First-principles data

Crystal & Space group & Case & Theory & Result & experiment \\
\hline
ordered Ga$_{0.5}$Al$_{0.5}$Sb & P$\bar{4}$m2 & under biaxial strain of -2% in the (001) plane & DFT (LDA) & computed E$_{g}$ (direct) 0.249 eV & - \\
Pd & Fm$\bar{3}$m & under 5 GPa pressure & RPBE+SOC & computed energy band gap 0.00 eV & Pd (Fm-3m) at ambient pressure: band gap 0 eV (a metal, no gap) \\
Zn$_{3}$SeTe$_{2}$ & P3m1 & - & DFT (LDA) & volume per atom 24.9 Å^3/atom & - \\
CuLiCl$_{2}$ & R$\bar{3}$m & under 3 GPa pressure & DFT-r2SCAN & a 3.562 Å; lattice constant c 17.17 Å; density 3.733 g/cm³; average nearest-neighbor distance ⟨d$_{NN}$⟩ 2.505 Å; shortest Cl–X distance (X in the first shell) 2.505 Å; maximum first-shell Cl–neighbour separation r$_{max}$ 2.506 Å & - \\
ordered Mg$_{0.25}$Zn$_{0.75}$O & Cm & - & DFT-r2SCAN & electron effective mass 0.24 mₑ & - \\
ordered Ge$_{0.5}$Si$_{4.5}$C & Cm & under biaxial strain of -3% in the (010) plane & DFT-r2SCAN & maximum first-shell C–neighbour separation r$_{max}$ 2.070 Å; strain along the (010) plane normal 1.869 % & - \\
In$_2$GaAlO$_6$ & No. 8 & biaxially strained by -2% in the (001) plane & SevenNet-0 (machine-learned potential) & volume per atom 11.8 Å^3/atom & - \\
In$_{2}$PO$_{5}$ & P$\bar{1}$ & - & DFT-PBE & electron effective mass 0.59 mₑ & - \\
GaAu$_{3}$ & Pm$\bar{3}$m & - & DFT-r2SCAN & computed energy band gap 0.00 eV & - \\
Al$_{5}$InAs$_{2}$Sb$_{4}$ & P3m1 & - & PET-MAD-S 1.6 (machine-learned potential) & B$_{0}$ 54 GPa & - \\
1T-TiTe$_{2}$ & - & under biaxial strain of -1.6% in the (0001) plane & r²SCAN+rVV10 & volume per atom 27.0 Å^3/atom & unstrained TiTe2 (P-3m1): volume 26.76 Å³/atom (diffraction) \\
InI3 & - & sheet & BLYP & lowest ω$_{opt}$(Γ) (< 0 if imaginary) 31.70 cm⁻¹ & - \\